DFT (PBEsol) run on tantalum pentoxide (Ta₂O₅) (space group No. 59) finished: atomic volume = 13.8 Å³ per atom [experimental value: Ta2O5 (Pmmm): volume 12.73 Å³/atom (diffraction)]
CHGNet 0.3.0 (machine-learned potential) run on rutile hafnium oxide finished: atomic volume = 12.7 Å³ per atom [experimental value: HfO2 (P21/c): volume 11.53 Å³/atom (diffraction)]